HSE06 run on Sc3InN4 (space group C2/m, No. 12) finished: calculated bandgap energy = 2.06 eV
r²SCAN run on Si2CGe (space group Pmn21, No. 31) (remark: doubtful: so small a gap may close between the k-points) finished: calculated bandgap energy = 0.08 eV
HSE06 run on Ba3TiMoO8 (space group R3m, No. 160) finished: calculated bandgap energy = 4.22 eV
HSE06 run on Ag2HN (space group R3m, No. 160) finished: calculated bandgap energy = 0.00 eV
WC run on MoSTe (space group P63mc, No. 186) finished: calculated bandgap energy = 0.46 eV
HSE06@PBE run on rutile SnO2 (space group P42/mnm), (100) surface, 9.6 Å film finished: calculated bandgap energy = 2.87 eV [measured: bulk SnO2 (P42/mnm): band gap = 3.5 eV (approximate)]
LDA run on MgSn2O5 (space group Cmcm, No. 63) finished: calculated bandgap energy = 2.07 eV
r²SCAN run on BAs, (110) film, about 14 Å thick finished: calculated bandgap energy = 0.55 eV
LDA (VWN) run on Fe2RhCo (space group Cmcm, No. 63) finished: calculated bandgap energy = 0.00 eV
r²SCAN run on ZrTiW2N2 (space group Amm2, No. 38), (010)-oriented surface, 10.6 Å thick finished: calculated bandgap energy = 0.00 eV
revPBE run on B2NP (space group R3m), (11-20) surface, 8.7 Å film finished: calculated bandgap energy = 0.24 eV
PBE run on Zr2TiN3 (space group P-3m1, No. 164) finished: calculated bandgap energy = 0.00 eV
HSE06+D3(BJ) run on MgO, (001)-oriented surface, 17.0 Å thick finished: calculated bandgap energy = 4.96 eV [measured: bulk MgO (rock salt, Fm-3m): band gap = 7.83 eV]
LDA run on Bi2Te3 (space group R-3m, No. 166), two-dimensional (2D) nanosheet, 3-layer stack finished: calculated bandgap energy = 0.45 eV [measured: Bi2Te3 (rhombohedral tetradymite, R-3m): band gap = 0.14 eV (film, 10 layers, 300 K, ARPES)]
PBE run on R8 Ge (space group R-3, No. 148), (11-20)-oriented surface, 16.0 Å film with H-terminated surfaces finished: calculated bandgap energy = 0.00 eV
WC run on NiTi2, (111) film, about 10 Å thick finished: calculated bandgap energy = 0.00 eV